Calculated properties

the Hubbard-I limit (on PBEsol, with multiplets scaled to measurement) gives GdB3O6 (space group No. 146) a f-ion oxidation state (Hubbard-I) of 3 and a valence-band-to-f charge-transfer energy in the Hubbard-I approximation of 7.4 eV.
the Hubbard-I limit (on PBEsol, with multiplets scaled to measurement) predicts that SmOI (space group No. 129) has a f-ion oxidation state (Hubbard-I) of 3 and a valence-band-to-f charge-transfer energy in the Hubbard-I approximation of 3.7 eV.
the Hubbard-I limit (on PBEsol, with multiplets scaled to measurement) gives Nd2O3 (space group P-3m1) a f-ion oxidation state (Hubbard-I) of 3 and a valence-band-to-f charge-transfer energy in the Hubbard-I approximation of 5.5 eV.
the Hubbard-I limit (on PBEsol, with multiplets scaled to measurement) gives SmRu2Si2 (space group No. 139) a f-ion oxidation state (Hubbard-I) of 3 and a valence-band-to-f charge-transfer energy in the Hubbard-I approximation of 1.5 eV.